Computed values

When FeMnMg3O5 (space group Cm) is calculated with PBE+U, the lattice constant a is 9.632 Å, the lattice constant b is 4.354 Å, the lattice constant c is 6.777 Å and the β of the conventional cell is 134.3 °.
We ran PBE on a sheet of In6Se5S (+2% biaxial strain in its plane) (remark: doubtful) and found that its electron affinity is 4.76 eV.
When PtCrNa4F12 (space group R-3m) is calculated with PET-OMat-S (machine-learned potential), the lowest optical phonon at the zone centre (negative if imaginary) is -128.5 cm⁻¹.
When Ga2BSbAs2 (space group P3m1) is calculated with PBEsol+SOC, the mean electron mass is 0.19 electron masses.
When an ultrathin sheet of NbVSe4 is calculated with LDA (remark: doubtful), the net moment is 0.05 μB per atom.
When SnZrCa2O6 (space group P4/mmm) is calculated with PBEsol, the bulk modulus is 165 GPa.
When PbSiGe2 (space group P3m1) ((11-20) in-plane biaxial strain of -2%) is calculated with PBEsol, the density of states within about 0.2 eV of the Fermi level is 0.185 states/eV per atom, the energy relative to the unstrained cell is 6.205 meV/atom and the mean in-plane stress, positive in tension is -1.933 GPa.
We ran PBE on defect chalcopyrite In2ZnSe4 and found that its energy of formation is -0.62 eV per atom.
We ran PBE+U on Cu6Gd2P5 (space group I4/mmm) and found that its net moment is 1.09 μB per atom.
We ran rigid-ion Morse (force field) on theta-Al2O3 (space group C2/m) (uniaxial strain ε = -2% along [001]) and found that its volume is 8.9 Å³ per atom. Experimentally, unstrained Al2O3 (C2/m) has a volume of 9.37 Å³/atom (diffraction).
When CaCdAsI (space group Pmm2) is calculated with PBE, the mean electron mass is 0.23 electron masses.
When MoW3O12 (space group Amm2) (uniaxial strain ε = +2.4% along [010]) is calculated with PBE, the energy relative to the unstrained cell is 5.168 meV/atom and the uniaxial stress, positive in tension is 4.968 GPa.
We ran PBEsol on Cd3MgZn2O6 (space group P31m) (+0.5% uniaxial strain along [11-20]) and found that its computed smallest direct gap is 0.278 eV.
When Cu2CaPbSe4 (space group P4/mmm) is calculated with MACE-MPA-0 (machine-learned potential), the volume is 24.0 Å³ per atom.
We ran PET-MAD-S 1.6 (machine-learned potential) on ScTiCN (space group R3m) and found that its energy of formation is -1.50 eV per atom.
When VLiSSe (space group Cm) is calculated with RPBE, the density of states within about 0.4 eV of the Fermi level is 0.602 states/eV per atom and the largest spin moment on one atom is 1.476 μB.
We ran r2SCAN on hcp Y (space group P63/mmc) (at 2 gigapascals) and found that its volume is 32.0 Å³ per atom. As measured, Y (P63/mmc) at ambient pressure has a volume of 33.18 Å³/atom (diffraction).
We ran MACE-MPA-0 (machine-learned potential) on TaWSb2 (space group P-6m2) and found that its lowest optical phonon at the zone centre (negative if imaginary) is 94.75 cm⁻¹.
We ran PBEsol on W3Pt (space group Pm-3m) and found that its density of states within about 0.2 eV of the Fermi level is 0.741 states/eV per atom, its mean Fermi velocity is 6.309 10⁵ m/s, its Drude plasma energy (mean over directions) is 7.351 eV and its resistivity times mean free path, ρλ (mean over directions) is 6.060 10⁻¹⁶ Ω m².
When CuSe (space group Cmcm) (-0.8% biaxial strain in the (001) plane) is calculated with PBEsol (remark: doubtful), the strain normal to the (001) plane is 0.386 %.
When orthorhombic TiBaO3 ((100) in-plane biaxial strain of -2%) is calculated with rigid-ion Morse (force field) (remark: doubtful), the volume is 12.6 Å³ per atom. In the lab, unstrained TiBaO3 (Amm2) shows a volume of 12.87 Å³/atom (diffraction).
We ran LDA on an ultrathin sheet of AsSbSeTe2 and found that its computed band gap is 0.34 eV.
When Al2Ru (space group I4/mmm) ((001) in-plane biaxial strain of +1%, no out-of-plane cell relaxation) is calculated with PBEsol, the lowest optical phonon at the zone centre (negative if imaginary) is 243.1 cm⁻¹.
We ran PBEsol on Ni2FeMnP2 (space group Pmn21) and found that its density of states within about 0.4 eV of the Fermi level is 0.682 states/eV per atom, its spin polarisation near the Fermi level is -48.19 % and its largest spin moment on one atom is 1.798 μB.
When TaTiSiGe (space group Pmm2) (uniaxial strain ε = +1% along [010]) is calculated with r2SCAN, the volume is 15.9 Å³ per atom.
We ran optB88-vdW on SnVS4 (space group P-3m1) and found that its net moment is 0.17 μB per atom.
When ZnCdNBr (space group R3m) is calculated with PET-OMat-S+D3(BJ) (machine-learned potential), the volume is 16.6 Å³ per atom.
We ran PET-OMat-S (machine-learned potential) on HfMnP (space group P4/nmm) and found that its lowest optical phonon at the zone centre (negative if imaginary) is 112.6 cm⁻¹.
When PtVTe4 (space group P2/m) (at 4 gigapascals) is calculated with PBEsol, the longest distance from Pt to its first shell of neighbours is 2.709 Å and the change in volume is -6.239 %.
We ran PBE on SrPbTi2O6 (space group I-42m) (+3% uniaxial strain along [001]) and found that its mean transverse strain is -0.905 %.
We ran RPBE on berlinite AlPO4 (space group P3221) (at 15 GPa) and found that its mean electron mass is 0.47 electron masses.
When Li5Cl4Br (space group I4/mmm) is calculated with PET-OMat-S (machine-learned potential), the bulk modulus is 29 GPa.